PdCu₆ in #166, Pt_Cu (site 3 of 3), site fraction 1/24; DFT (r2SCAN); N(E) within ~0.4 eV of E_F 0.305 states/eV per atom
FeCo₃Ni₃(11-20) in #160, 4.9 Å slab; DFT (r2SCAN); surface formation energy 2.44 J/m2
ReTe₂ in #2; HSE06+D3; conduction-band effective mass 0.85 m0
beta-HgS in #216, Pb_Hg, 6.25% Pb substitution; M06-2X; calculated largest eigenvalue gap in the neighborhood of the Fermi level 2.849 eV; calculated energy gap between occupied and unoccupied states 2.849 eV; vs experimental value: HgS (F-43m): optical gap 0.54 eV (film, absorption edge from transmission and reflection)
MoAl₁₂ in #204; r2SCAN+SOC (remark: doubtful); N(E) within ~0.4 eV of E_F 0.298 states/eV per atom
MgCu₂ in #194, V_Cu⁰ (site 1 of 2), 36-atom simulation cell; DFT (LDA); N(E) within ~0.4 eV of E_F 0.363 states/eV per atom
Ba₂FeNbO₆ in #123, Fe_Nb⁰, 40-atom simulation cell; DFT (r2SCAN) (remark: not the ground state); average outward displacement of the defect's nearest neighbors 0.089 Å; largest displacement magnitude among host-lattice atoms 0.236 Å
lacunar spinel V₄GeSe₈(0 0 1), 10.0 Å slab; PBEsol+DMFT; maximum dynamically screened moment of a d shell in the paramagnetic state 1.102 μB; max. instantaneous d moment 2.087 μB; effective mass enhancement 2.333